| compound | space group | system | theory | result | experimental value |
|---|---|---|---|---|---|
| MoPtS3Se | Pm | - | DFT (LDA) | density of states within about 0.2 eV of the Fermi energy 0.303 states/eV per atom; largest atomic spin magnetic moment 0.000 Bohr magnetons | - |
| cubic perovskite PbCsBr3 | - | - | PBE+D3(BJ) | lowest zone-center optical phonon frequency (negative if imaginary) 10.29 cm^-1 | - |
| NbNiAl2 | Fm-3m | - | DFT (LDA) | calculated band-gap energy 0.00 eV | - |
| Ga2In2P3As | Pm | - | PBE+D3 | hole effective mass (harmonic mean over directions) 0.155 m₀ | - |
| half-Heusler CrNiSb | - | - | DFT-PBE | density of states within about 0.2 eV of the Fermi energy 0.638 states/eV per atom; ⟨v_F⟩ 3.468 10⁵ m/s; near-E_F spin polarization 90.96 %; largest atomic spin magnetic moment 2.938 Bohr magnetons | - |
| HfO2 | P42/nmc | -3.6% biaxial strain in the (001) plane | HSE06@PBE | calculated band-gap energy 6.37 eV | unstrained HfO2 (monoclinic, P21/c): band gap 5.7 eV |
| CrS2 | Fd-3m | -1.5% biaxial strain in the (001) plane | PET-OMat-S (machine-learned potential) | elastic strain energy 1.710 meV atom⁻¹; half-trace of the in-plane stress tensor (compression negative) -1.097 GPa | - |
| LaZnAsO | P4/nmm | at 4 GPa | DFT-PBEsol | mean atomic volume 17.5 Å³/atom | - |
| ordered Zr0.5Ti0.5Si | Cmmm | - | DFT (LDA) | formation energy per atom -0.60 eV per atom | - |
| Sc2Ge2Te5 | P-3m1 | - | GW (G0W0@PBEsol) | calculated E_g^dir 1.001 eV | - |
| ordered Mg0.2Cd0.8O | R-3m | - | DFT-PBE | mean atomic volume 12.9 Å³/atom | - |
| ordered PbS0.5Se0.5 | R-3m | - | DFT-HSE06 | calculated E_g^dir 0.745 eV | PbS0.5Se0.5 (alloy, Fm-3m): band gap 0.33 eV (300 K) |
| In5NSb4 | R3m | - | DFT-PBE | density of states within about 0.2 eV of the Fermi energy 0.189 states/eV per atom | - |
| Zr2CN | R-3m | - | DFT-PBE | ρλ perpendicular to the c-axis 10.44 10⁻¹⁶ Ω m²; (ρλ)_c 10.85 10⁻¹⁶ Ω m² | - |
| Ir2RuWO8 | Cmmm | +0.5% biaxial strain in the (010) plane | DFT-PBE | calculated band-gap energy 0.00 eV | - |
| YAgO2 | P63/mmc | -1% biaxial strain in the (11-20) plane | PET-OMAD-S (machine-learned potential) | elastic strain energy 2.634 meV atom⁻¹; half-trace of the in-plane stress tensor (compression negative) -2.578 GPa | - |